DFT results

1. Cu₂ZnTiO₄ (P2/m, #10): DFT-r2SCAN net magnetic moment 0.0 μB/atom
2. Ba₂RhTaO₆ (Fm3̄m, #225): DFT-r2SCAN net magnetic moment 0.0 μB/atom
3. NiSi₂ (nickel disilicide) (Fm3̄m, #225): DFT-r2SCAN net magnetic moment 0.0 μB/atom
4. TaCoZn₂ (F4̄3m, #216): DFT-r2SCAN net magnetic moment 0.0 μB/atom
5. LuBiO₄ (P2/c, #13): DFT-r2SCAN net magnetic moment 0.0 μB/atom
6. pseudowollastonite-type barium metagermanate: DFT-r2SCAN net magnetic moment 0.0 μB/atom
7. Mg₁₅Be₃Al₂ (P6̄m2, #187): DFT-r2SCAN net magnetic moment 0.0 μB/atom
8. Nb₂₀Co₃Pt₆Al (Pm, #6): DFT-r2SCAN (remark: the magnetic order is undecided) net magnetic moment 0.0 μB/atom
9. ordered Ba₀.₅Sr₀.₅PtO₃ (Pmmn, #59): DFT-r2SCAN net magnetic moment 0.0 μB/atom
10. orthorhombic MnCoSi (Pnma): DFT-r2SCAN net magnetic moment 1.3 μB/atom
11. Mn3Fe9Si4 (Amm2): DFT-r2SCAN net magnetic moment 1.9 μB/atom; vs experiment: Fe2.25Mn0.75Si (alloy, Fm-3m): saturation moment per atom = 0.65 μB (saturation magnetization)
12. Ca₃Pd₁₂Ag (Im3̄m, #229): DFT-r2SCAN net magnetic moment 0.0 μB/atom
13. TaGeAs (P4/nmm, #129): DFT-r2SCAN net magnetic moment 0.0 μB/atom
14. Ca₃N₄ (C2/m, #12): DFT-r2SCAN net magnetic moment 0.0 μB/atom
15. YBO3 (R-3c): DFT-PBEsol net magnetic moment 0.0 μB/atom
16. BaTiO₃ (barium metatitanate) (C222₁, #20): DFT-r2SCAN net magnetic moment 0.0 μB/atom